Nb2TiVO8 [Pmmm] / MACE-MPA-0 (machine-learned potential) (remark: without LO-TO splitting) / highest-frequency Γ mode without LO–TO splitting 651 cm⁻¹
rutile germania, +1.6% uniaxial strain along [100] / WC (remark: without LO-TO splitting) / highest-frequency Γ mode without LO–TO splitting 803 cm⁻¹; vs expt.: unstrained GeO2 (rutile, P42/mnm): highest zone-centre phonon 870 cm⁻¹ (single crystal, nonpolarized backscattering Raman)
CuAu-ordered InGaP2 [P-4m2] / r2SCAN (remark: without LO-TO splitting) / highest-frequency Γ mode without LO–TO splitting 345 cm⁻¹; vs expt.: InGaP2 (alloy, F-43m): highest zone-centre phonon 372 cm⁻¹ (infrared transmission)
FeNi2Cu [R3m] / MACE-MPA-0 (machine-learned potential) (remark: without LO-TO splitting) / highest-frequency Γ mode without LO–TO splitting 271 cm⁻¹
BaCaYPO6 [F-43m] / MACE-MPA-0 (machine-learned potential) (remark: without LO-TO splitting) / highest-frequency Γ mode without LO–TO splitting 720 cm⁻¹
Ge2P2Te, ultrathin sheet, +2.4% biaxial strain in its plane / MACE-MPA-0 (machine-learned potential) (remark: without LO-TO splitting) / highest-frequency Γ mode without LO–TO splitting 302 cm⁻¹
PbSnS2 [R-3m] / PBE (remark: without LO-TO splitting) / highest-frequency Γ mode without LO–TO splitting 221 cm⁻¹
NbZr2TiO8 [C222] / MACE-MPA-0 (machine-learned potential) (remark: without LO-TO splitting) / highest-frequency Γ mode without LO–TO splitting 675 cm⁻¹
Hf5CN4 [R-3m] / PET-OMat-S (machine-learned potential) (remark: without LO-TO splitting) / highest-frequency Γ mode without LO–TO splitting 605 cm⁻¹
Sb2SSeTe, ultrathin sheet, +3% biaxial strain in its plane / MACE-MPA-0 (machine-learned potential) (remark: without LO-TO splitting) / highest-frequency Γ mode without LO–TO splitting 205 cm⁻¹
Ru3IrO8 [Cmmm] / MACE-MPA-0 (machine-learned potential) (remark: without LO-TO splitting) / highest-frequency Γ mode without LO–TO splitting 606 cm⁻¹
GeSi7 [Amm2], +1% uniaxial strain along [001] / CHGNet 0.3.0 (machine-learned potential) (remark: without LO-TO splitting) / highest-frequency Γ mode without LO–TO splitting 388 cm⁻¹
InGaN2 [P-4m2], +1.5% uniaxial strain along [001] / GFN1-xTB (tight binding) (remark: without LO-TO splitting) / highest-frequency Γ mode without LO–TO splitting 437 cm⁻¹
L10 PtZn [P4/mmm], -1% biaxial strain in the (001) plane / PBE (remark: without LO-TO splitting) / highest-frequency Γ mode without LO–TO splitting 193 cm⁻¹
In4PAs2Sb [P3m1] / r2SCAN (remark: without LO-TO splitting) / highest-frequency Γ mode without LO–TO splitting 305 cm⁻¹
rock-salt cesium fluoride [Fm-3m], +2% biaxial strain in the (001) plane / PBE (remark: without LO-TO splitting) / highest-frequency Γ mode without LO–TO splitting 116 cm⁻¹; vs expt.: CsF (Fm-3m): highest zone-centre phonon 127 cm⁻¹ (film, far-infrared transmission)
InGaAl2N4 [P-4m2] / LDA (remark: without LO-TO splitting) / highest-frequency Γ mode without LO–TO splitting 775 cm⁻¹
RuSi2 [Fm-3m] / LDA (remark: without LO-TO splitting) / highest-frequency Γ mode without LO–TO splitting 270 cm⁻¹
Ag5PS4Cl2 [Amm2], -1.6% biaxial strain in the (010) plane / PBE (remark: without LO-TO splitting) / highest-frequency Γ mode without LO–TO splitting 489 cm⁻¹
PbGe5 [P21] / PET-MAD-S 1.6 (machine-learned potential) (remark: without LO-TO splitting) / highest-frequency Γ mode without LO–TO splitting 253 cm⁻¹
MoAg [Cmme] / EAM (force field) (remark: without LO-TO splitting) / highest-frequency Γ mode without LO–TO splitting 250 cm⁻¹
Sr3NiFe2O6 [P4/mmm] / SevenNet-l3i5 (machine-learned potential) (remark: without LO-TO splitting) / highest-frequency Γ mode without LO–TO splitting 406 cm⁻¹
Hf2ZrTiSi4 [Pm] / PET-MAD-S 1.6 (machine-learned potential) (remark: without LO-TO splitting) / highest-frequency Γ mode without LO–TO splitting 416 cm⁻¹
Ba3HfTi2O9 [Cmmm] / PBEsol (remark: without LO-TO splitting) / highest-frequency Γ mode without LO–TO splitting 755 cm⁻¹